DFT results

Compound & Symmetry & Case & experimental value & Functional & Remark & Result \\
\hline
3C-SiC & F-43m & - & smallest direct gap = 6.0 eV (3C, 298 K) & LDA & - & calculated smallest valence-to-conduction band gap at the same k-point 4.532 eV \\
perovskite calcium hafnate & - & +1.5% biaxial strain in the (100) plane & - & HSE06@PBE & - & calculated electronic band gap 6.39 eV \\
gamma-indium monoselenide & R3m & +3% uniaxial strain along [0001], other dimensions held & - & optB88-vdW & - & frequency of the lowest Γ-point optical mode (negative values denote imaginary frequencies) 39.80 1/cm \\
Pb$_2$CdSn$_3$Te$_6$ & P4/mmm & - & - & optB86b-vdW & without LO-TO splitting & highest Γ-point phonon frequency 126 1/cm \\
layered LiCoO2 & R-3m & -1.5% biaxial strain in the (11-20) plane, other dimensions held & unstrained LiCoO2 (R-3m): highest zone-centre phonon = 594 cm⁻¹ (powder, Raman mapping) & PET-MAD-S 1.6 (machine-learned potential) & without LO-TO splitting & highest Γ-point phonon frequency 607 1/cm \\
HfZrSi$_2$O$_8$ & Amm2 & - & - & r2SCAN & - & calculated smallest valence-to-conduction band gap at the same k-point 3.857 eV \\
CdAsTe$_3$ & C2/m & -3% biaxial strain in the (001) plane, other dimensions held & - & PBE+D3(BJ) & - & mean density of states in a window of roughly ±0.2 eV centred on E$_F$ 0.283 states/eV per atom; average in-plane normal stress (+ tensile, − compressive) -2.194 GPa \\
tetragonal LuNbS4 & I-4m2, tetragonal & - & - & PBEsol & - & cell volume per atom 23.0 Å³ per atom \\
NaAlTe$_2$ & I4/mcm & -1.5% biaxial strain in the (001) plane & - & PET-OMAD-S (machine-learned potential) & - & energy relative to the unstrained structure 1.389 meV per atom; average in-plane normal stress (+ tensile, − compressive) -0.641 GPa \\
Zr$_2$TiC$_3$ & P-3m1 & - & - & optB88-vdW & - & calculated electronic band gap 0.00 eV \\
t-hafnia & - & +4.5% shear strain between [001] and [100] & unstrained HfO2 (phase not stated): band gap = 5.65 eV (300 K) & PW91 & - & calculated electronic band gap 4.63 eV \\
zinc indium selenide & I-4 & +2.25% biaxial strain in the (001) plane, other dimensions held & - & PET-OMAD-S (machine-learned potential) & - & energy relative to the unstrained structure 5.744 meV per atom; average in-plane normal stress (+ tensile, − compressive) 1.456 GPa \\
W2Ti2Si3Ge & Pmm2 & +2% biaxial strain in the (010) plane & - & PBE & - & mean density of states in a window of roughly ±0.2 eV centred on E$_F$ 0.440 states/eV per atom \\
LaBiAl$_2$O$_6$ & I-42m & - & - & PBEsol & - & harmonic average of the effective mass of holes over crystal directions 1.202 m₀ \\
In$_3$GaP$_4$ & Amm2 & +1.5% biaxial strain in the (001) plane & - & PBEsol & - & maximum distance from Ga to its first-shell neighbors 2.450 angstrom; strain along the (001) plane normal -1.610 % \\
zinc blende SiGe & - & - & - & HSE06 & - & calculated smallest valence-to-conduction band gap at the same k-point 2.171 eV \\